Simulation summary

We ran PBEsol on Al<sub>7</sub>As<sub>5</sub>Sb<sub>2</sub> (space group I-4m2) and found that its computed widest gap near the Fermi level is 0.930 eV and its computed gap between filled and empty levels is 0.930 eV. We ran r²SCAN on MgCdZnO<sub>3</sub> (magnesium cadmium zinc oxide) (space group P2/m) and found that its computed widest gap near the Fermi level is 1.159 eV and its computed gap between filled and empty levels is 1.159 eV. When Na<sub>2</sub>IrF<sub>6</sub> (disodium hexafluoroiridate) (space group P-31m) is calculated with r2SCAN+D3(BJ)-ATM, the computed widest gap near the Fermi level is 2.395 eV and the computed gap between filled and empty levels is 0.450 eV. We ran HSE06 on a substitutional Ga impurity at the Ge site in spinel magnesium orthogermanate (sublattice concentration 1/8) (remark: doubtful: the cells may be in different spin or electronic states, so their differences needn't come from the stated change) and found that its computed widest gap near the Fermi level is 5.120 eV and its computed gap between filled and empty levels is 0.000 eV. Experimentally, Mg2GeO4 (spinel, Fd-3m) has an optical gap of 5.1 eV (film, spectroscopic ellipsometry). When a substitutional Hg impurity at the Zn site (site 2 of 2) in wurtzite-derived Zn<sub>3</sub>MoN<sub>4</sub> (sublattice concentration 1/12) is calculated with vdW-DF3-opt1, the computed widest gap near the Fermi level is 1.870 eV and the computed gap between filled and empty levels is 1.870 eV. We ran HSE06 on a substitutional C impurity at the N site (site 1 of 4) in GaAl<sub>2</sub>N<sub>3</sub> (gallium aluminum nitride) (space group C2/m) (sublattice concentration 1/18) and found that its computed widest gap near the Fermi level is 3.557 eV and its computed gap between filled and empty levels is 0.000 eV. When GaAl2N3 (alloy, P63mc) is measured, the band gap is 4.87 eV (film, optical transmittance and reflectance). We ran DD-RSH-CAM+SOC on a neutral Sc-on-Al antisite (site 2 of 2) in Sc<sub>3</sub>GaAl<sub>2</sub>N<sub>6</sub> (scandium gallium aluminum nitride) (space group Pm) (24-atom host supercell) and found that its computed widest gap near the Fermi level is 2.265 eV and its computed gap between filled and empty levels is 2.265 eV. When Sc substituting for W in tetragonal WO3 (space group P4/ncc) (1 in 8) is calculated with HSE06 (remark: doubtful: the moment doesn't fit the electron count, so bands are partly filled on this k-mesh), the computed widest gap near the Fermi level is 0.754 eV, the computed gap between filled and empty levels is 0.000 eV, the net spin moment of the cell is 1.5 μB and the largest spin moment on one atom is 1.246 μB. Measurements on undoped WO3 (γ, monoclinic I) find a band gap of 2.6 eV (298 K). We ran HSE06 on a substitutional F impurity at the O site (3-fold site) in Rb<sub>2</sub>H<sub>2</sub>SeO<sub>2</sub>Cl<sub>4</sub> (space group Cmc2<sub>1</sub>) (sublattice concentration 1/8) and found that its computed widest gap near the Fermi level is 2.275 eV, its computed gap between filled and empty levels is 2.275 eV, its net spin moment of the cell is 1 μB and its largest spin moment on one atom is 0.469 μB. When a substitutional Bi impurity at the Se site in SrLaAsSe (space group R3m) (sublattice concentration 1/7) is calculated with rSCAN (remark: doubtful), the computed widest gap near the Fermi level is 0.589 eV. When a two-dimensional structure of As<sub>2</sub>Te<sub>3</sub> (diarsenic tritelluride) is calculated with r2SCAN+D3(BJ), the computed widest gap near the Fermi level is 0.724 eV and the computed gap between filled and empty levels is 0.724 eV. We ran HSE06 on In<sub>3</sub>Ga<sub>3</sub>P<sub>2</sub>As<sub>4</sub> (space group P3m1) and found that its computed widest gap near the Fermi level is 0.826 eV and its computed gap between filled and empty levels is 0.826 eV.